Simulation summary

Calculations on tetragonal Au₂In₃Sb (space group No. 115) with HSE06 (remark: without LO-TO splitting) yield a highest phonon wavenumber at q = 0 (without LO–TO splitting) of 138 cm^-1. Calculations on monoclinic CaHfGeO₅ (space group No. 15) (biaxially strained by +3% in the (001) plane) with PBEsol (remark: without LO-TO splitting) yield a highest phonon wavenumber at q = 0 (without LO–TO splitting) of 834 cm^-1. Calculations on cubic BaAu₃Si (space group No. 221) with PBEsol yield a bulk modulus of 75 GPa. Experiment gives WS2 (R3m) a volume of 17.74 Å³/atom (diffraction). With optB86b-vdW, we obtain for 3R-WS2 (space group R3m) a V/N of 18 Å^3/atom. Calculations on monoclinic Mn₅Al₂ (space group No. 12) (pressure: 6 GPa) with r2SCAN+rVV10 yield a DOS near EF (about ±0.2 eV) of 0.818 states/eV per atom. With r2SCAN+rVV10, we obtain for monoclinic InSbS (space group No. 12) a V/N of 29 Å^3/atom. With PBEsol, we obtain for hexagonal CaCdSn (space group No. 186) a computed energy band gap of 0.0 eV. Calculations on cubic Y₂ZnIn (space group No. 225) (biaxially strained by +0.5% in the (110) plane) with r²SCAN yield a V/N of 25 Å^3/atom.